DFT results

compound & symmetry & method & room-temperature resistivity [μΩ·cm] & observed \\
\hline
ZrTa₂C₃ & P-3m1 & PBEsol & 16.8 & - \\
ErNi4P2 & P42/mnm & PBEsol & 40.0 & - \\
Ir₂HfSi & Pnma & r2SCAN & 80.2 & - \\
LiMg3Pb2 & Pn-3m & PBEsol & 35.4 & - \\
KCu₄Se₃ & P4/mmm & PBEsol & 77.0 & resistivity 180 μΩ cm (single crystal, 300 K, dc four-probe) \\
Zr3IrN & Cmcm & r2SCAN & 45.1 & - \\
La2ZnO2 & I4/mmm & r2SCAN & 65.2 & - \\
Y5GeS4 & I4/m & r2SCAN & 22.2 & - \\